First-principles data

| formula | space group | expt. | functional | remark | energy of formation [eV/atom] |
|---|---|---|---|---|---|
| Co4HfTaGe4 | Cmmm | - | MACE-MPA-0 (machine-learned potential) | - | -0.2 |
| C2NbSi | P3m1 | - | DFT (PBE) | doubtful: it includes the strain energy of another functional's geometry | 0.1 |
| LuMgOsY | F-43m | - | DFT (PBE) | - | -0.2 |
| Cr3C | Pnma | - | DFT (r2SCAN) | - | 0.1 |
| Er4Ni2SnTm | I4/mcm | - | DFT (PBE) | - | -0.5 |
| GaIn3As4 | R3m | - | PET-OMat-S (machine-learned potential) | - | -0.2 |
| Mo2SSe2Te | Pm | - | PET-OMat-S+D3(BJ) (machine-learned potential) | - | -0.6 |
| In2LiRu | Fm-3m | - | DFT (PBEsol) | - | -0.2 |
| Hg5S2SeTe2 | I4mm | - | DFT (PBE) | - | 0.0 |
| Mg2STe | P3m1 | - | SCAN | - | -1.3 |
| Na5AgTe3 | P-62m | - | PET-OMAD-S (machine-learned potential) | - | -0.6 |
| AlB2-type vanadium diboride | - | formation enthalpy -203.7 kJ/mol (298 K, phase equilibria) | DFT (PBEsol) | - | -0.8 |
| Mn3PtCo2Sb3 | P3m1 | - | DFT (PBEsol) | - | -0.2 |
| Al2Ga2GeO8 | Cm | - | DFT (PBE) | doubtful: it includes the strain energy of another functional's geometry | -2.2 |
| LiGaTe2 (lithium gallium telluride) | R3m | - | PET-OMat-S (machine-learned potential) | - | -0.6 |
| Ge2HfNiSi2 | F222 | - | DFT (PBE) | - | -0.1 |